[DD-r2SCANH] dilithium metasilicate (No. 20): calculated band gap = 9.75 eV
[r2SCAN meta-GGA] GdRh2SiB (I4mm): net magnetization = 0.00 μB per atom
[HSE06 hybrid DFT] Cu1 Lu3 O5 (No. 160): calculated band gap = 3.76 eV
[r2SCAN meta-GGA] K2 P2 Si1 (No. 72): mean atomic volume = 27.2 A^3/atom
[r2SCAN meta-GGA] Fe1 Ni1 Pt2 (No. 139): ΔE_f = -0.29 eV per atom
[optB86b-vdW] Mg1 Sn1 Sr1 (No. 186): theoretical density = 4.38 g/cm³, energy relative to competing phases = 41 meV/atom, Fermi-level density of states = 0.11 per eV per atom
[r2SCAN meta-GGA] Ga1 Lu2 Ni2 (No. 71): mean atomic volume = 17.2 A^3/atom
[r2SCAN meta-GGA] Mo3 O8 Zn2 (No. 160), nonmagnetic calculation: mean atomic volume = 11.4 A^3/atom; vs observed: Mo3 O8 Zn2 (P63mc): volume = 11.06 Å³/atom (293 K, diffraction)